Simulation summary

formula & space group & case & method & V/N [Å³ per atom] & experiment \\
\hline
C1 Pt1 Zr3 & Pnma, #62 & - & r2SCAN+rVV10 & 17.8 & - \\
B2 Ba2 Cd1 O6 & C2/m, #12 & - & DFT-r2SCAN & 13.7 & - \\
La1 Na1 Te2 & R-3m, #166 & - & DFT-r2SCAN & 35.0 & - \\
Co1 Cu2 O2 S2 Sr2 & I4/mmm, #139 & - & DFT-r2SCAN & 15.7 & volume 15.68 Å³/atom (diffraction) \\
Li1 N1 Sr1 & Pnma, #62 & - & r2SCAN+rVV10 & 16.4 & - \\
Ba2 Nd1 O6 Sb1 & R-3, #148 & - & DFT-r2SCAN & 15.8 & Ba2 Nd1 O6 Sb1 (Fm-3m): volume 15.59 Å³/atom (diffraction) \\
Dy2 Ho2 Ir3 & I2_13, #199 & nonmagnetic calculation & DFT-r2SCAN & 21.9 & - \\
Cs3Hg4 & Immm & - & r2SCAN+rVV10 & 43.5 & - \\
Pt1 U1 Zn1 & Pnma, #62 & - & DFT-r2SCAN & 19.6 & - \\
Ca3 Mg1 Pt8 & R3m, #160 & - & DFT-r2SCAN & 18.3 & - \\
In7 S48 Sb25 & Cm, #8 & nonmagnetic calculation & HSE06+D3 & 24.5 & - \\
In7 S48 Sc24 Tl1 & R3, #146 & - & r2SCANh & 21.4 & - \\
Mn1 Pa1 Si2 & Pnma, #62 & - & r2SCAN+rVV10 & 16.7 & - \\
Al1 La2 O6 Ru1 & R-3, #148 & - & DFT-r2SCAN & 11.7 & - \\
Ta6NbW3 & P21/m & - & DFT-r2SCAN & 17.3 & - \\
Ag7 B24 Na1 O40 & P1, #1 & - & r2SCANh & 9.2 & - \\